Calculated properties

crystal, symmetry, observed, method, result
tetragonal Mg4Ir, "I4/m, #87", -, r²SCAN, states at the Fermi level per eV per atom of its element (Ir 5d) 0.52
hexagonal K3Ta3O6(BO3)2, "P-62m, #189", "band gap = 4.2 eV (powder), band gap = 4.0 eV (tungsten bronze)", HSE, calculated least direct gap 4.39 eV; calculated band gap with spin-orbit coupling 4.21 eV; calculated least direct gap with spin-orbit coupling 4.37 eV
RaSrSiS4, P21/m, -, r2SCAN+rVV10, nearest neighbours (Si–S) 2.12 Å; nearest neighbours (Sr–S) 2.99 Å; nearest neighbours (Ra–S) 3.25 Å
HfTi4Mn5, P4/mmm, -, r²SCAN, bulk modulus 77 GPa